DFT results

Crystal, Space group, Theory, E_f [eV per atom], measured
cubic perovskite BaZrO3, -, r2SCAN meta-GGA, -3.60, "formation enthalpy -1780 kJ/mol, or -3.689 eV/atom (298 K, Barin's thermochemical tables)"
NaLaS2, #10, DFT (PBEsol), -1.85, -
PrHoAl4, Immm, r2SCAN meta-GGA, -0.51, -
PbHfS3, Pnma, r2SCAN meta-GGA, -1.36, -
InSnAsO6, #149, r2SCAN+rVV10, -1.69, -
Pt3Zn, #10, r2SCAN meta-GGA, -0.33, -
Ca3La8N9H2, #12, r2SCAN+rVV10, -1.37, -
TiPd, P4/mmm, r2SCAN+rVV10, -0.55, -